| crystal | symmetry | functional | result | observed |
|---|---|---|---|---|
| lanthanum tetraphosphate (La2P4O13) | No. 20 | r2SCAN shifted to the HSE06 gap | refractive index at long wavelengths 1.58; electronic permittivity 2.51; refractive index at 589 nm 1.59; birefringence at long wavelengths 0.027; birefringence at 589 nm 0.028; Abbe number 73 | - |
| LiTiF5 | No. 15 | r2SCAN shifted to the HSE06 gap | refractive index at long wavelengths 1.53; electronic permittivity 2.33; refractive index at 589 nm 1.54; birefringence at long wavelengths 0.092; birefringence at 589 nm 0.099; Abbe number 44 | - |
| Sr6GeO8 | Fm-3m | r2SCAN shifted to the HSE06 gap | refractive index at long wavelengths 1.81; electronic permittivity 3.26; refractive index at 589 nm 1.84; Abbe number 27; onset of direct absorption at 1 per μm 3.36 eV; calculated onset above band gap 0.18 eV | - |
| BaTi6O12 | No. 12 | r2SCAN+U shifted to the HSE06 gap | refractive index at long wavelengths 2.60; electronic permittivity 6.76; refractive index at 589 nm 1.67; birefringence at long wavelengths 0.947; birefringence at 589 nm 1.387; onset of direct absorption at 1 per μm 1.21 eV | - |
| gold(II) fluoride (AuF2) | No. 64 | r2SCAN+rVV10 shifted to the HSE06 gap | refractive index at long wavelengths 2.32; electronic permittivity 5.37; refractive index at 589 nm 2.90; birefringence at long wavelengths 0.918; birefringence at 589 nm 1.698; onset of direct absorption at 1 per μm 2.50 eV | - |
| Cs3Nd2HoO6 | No. 12 | r2SCAN shifted to the HSE06 gap | refractive index at long wavelengths 1.92; electronic permittivity 3.68; refractive index at 589 nm 1.96; birefringence at long wavelengths 0.062; birefringence at 589 nm 0.065; Abbe number 35 | - |
| RbBaCl3 | No. 161 | r2SCAN+rVV10 shifted to the HSE06 gap | refractive index at long wavelengths 1.58; electronic permittivity 2.48; refractive index at 589 nm 1.59; birefringence at long wavelengths 0.010; birefringence at 589 nm 0.011; Abbe number 46 | - |
| Ac2NiOsO8 | No. 2 | r2SCAN+U shifted to the HSE06 gap | refractive index at long wavelengths 2.91; electronic permittivity 8.47; refractive index at 589 nm 3.18; birefringence at long wavelengths 0.580; birefringence at 589 nm 1.278; onset of direct absorption at 1 per μm 1.17 eV | - |
| La2InRhO6 | No. 14 | r2SCAN shifted to the HSE06 gap | refractive index at long wavelengths 2.22; electronic permittivity 4.91; refractive index at 589 nm 2.29; birefringence at long wavelengths 0.029; birefringence at 589 nm 0.033; Abbe number 21 | - |
| Ba2SrPbS4 | No. 74 | r2SCAN shifted to the HSE06 gap + SOC | refractive index at long wavelengths 2.39; electronic permittivity 5.69; refractive index at 589 nm 2.57; birefringence at long wavelengths 0.028; birefringence at 589 nm 0.045; Abbe number 8.9 | - |
| Cs3BaGe2Br9 | No. 164 | r2SCAN+rVV10 shifted to the HSE06 gap | refractive index at long wavelengths 2.03; electronic permittivity 4.12; refractive index at 589 nm 2.17; birefringence at long wavelengths 0.005; birefringence at 589 nm 0.015; Abbe number 8.0 | - |
| Rb2Sr2(CO3)3 | No. 199 | r2SCAN shifted to the HSE06 gap | refractive index at long wavelengths 1.60; electronic permittivity 2.56; refractive index at 589 nm 1.61; Abbe number 65; onset of direct absorption at 1 per μm 7.09 eV; calculated onset above band gap 0.62 eV | - |
| Fr2Al2Sb2O7 | No. 164 | r2SCAN shifted to the HSE06 gap | refractive index at long wavelengths 1.78; electronic permittivity 3.17; refractive index at 589 nm 1.82; birefringence at long wavelengths 0.055; birefringence at 589 nm 0.065; Abbe number 29 | - |
| CaIrO3-type magnesium metasilicate | - | r2SCAN shifted to the HSE06 gap | refractive index at long wavelengths 1.75; electronic permittivity 3.05; refractive index at 589 nm 1.76; birefringence at long wavelengths 0.032; birefringence at 589 nm 0.032; Abbe number 92 | MgSiO3 (Pbca): electronic permittivity = 2.76 (along a, 60 K, polarised infrared reflectance); MgSiO3 (enstatite): refractive index = 1.65 (approximate average index); MgSiO3 (enstatite, Pbca): size of the birefringence = 0.01 (at 589 nm) |
| distrontium diborate (Sr2B2O5) | No. 71 | r2SCAN shifted to the HSE06 gap | refractive index at long wavelengths 1.57; electronic permittivity 2.48; refractive index at 589 nm 1.59; birefringence at long wavelengths 0.063; birefringence at 589 nm 0.066; Abbe number 60 | - |
| C15H14N4O5 | No. 2 | r2SCAN+rVV10 shifted to the HSE06 gap | refractive index at long wavelengths 1.81; electronic permittivity 3.28; refractive index at 589 nm 1.89; birefringence at long wavelengths 0.506; birefringence at 589 nm 0.636; Abbe number 12 | - |
| RbCoScCl6 | No. 5 | r2SCAN+U+rVV10 shifted to the HSE06 gap | refractive index at long wavelengths 1.71; electronic permittivity 2.92; refractive index at 589 nm 1.74; birefringence at long wavelengths 0.021; birefringence at 589 nm 0.024; Abbe number 33 | - |
| IrPCl2 | No. 156 | r2SCAN shifted to the HSE06 gap + SOC | refractive index at long wavelengths 2.54; electronic permittivity 6.46; refractive index at 589 nm 2.69; birefringence at long wavelengths 0.170; birefringence at 589 nm 0.243; Abbe number 13 | - |
| C30H22 | No. 2 | r2SCAN+rVV10 shifted to the HSE06 gap | refractive index at long wavelengths 1.88; electronic permittivity 3.55; refractive index at 589 nm 1.96; birefringence at long wavelengths 0.315; birefringence at 589 nm 0.385; Abbe number 14 | - |
| NiTi(PO4)2 | P21/m | r2SCAN+U shifted to the HSE06 gap | refractive index at long wavelengths 1.86; electronic permittivity 3.45; refractive index at 589 nm 1.90; birefringence at long wavelengths 0.078; birefringence at 589 nm 0.090; Abbe number 25 | - |
| Cs2CdMnCl6 | No. 225 | r2SCAN+U+rVV10 shifted to the HSE06 gap | refractive index at long wavelengths 1.80; electronic permittivity 3.25; refractive index at 589 nm 1.84; Abbe number 33; onset of direct absorption at 1 per μm 4.52 eV; calculated onset above band gap 1.19 eV | - |
| AgBi2Se3Cl | P21/m | r2SCAN shifted to the HSE06 gap + SOC | refractive index at long wavelengths 3.85; electronic permittivity 14.8; refractive index at 589 nm 4.78; birefringence at long wavelengths 0.742; birefringence at 589 nm 1.054; onset of direct absorption at 1 per μm 1.11 eV | - |
| SrZn2As2 | No. 164 | r2SCAN shifted to the HSE06 gap | refractive index at long wavelengths 3.17; electronic permittivity 10.0; refractive index at 589 nm 3.81; birefringence at long wavelengths 0.083; birefringence at 589 nm 0.182; onset of direct absorption at 1 per μm 1.75 eV | - |
| Rb3Bi2Br9 | P21/c | r2SCAN+rVV10 shifted to the HSE06 gap | refractive index at long wavelengths 2.02; electronic permittivity 4.06; refractive index at 589 nm 2.12; birefringence at long wavelengths 0.013; birefringence at 589 nm 0.014; Abbe number 12 | - |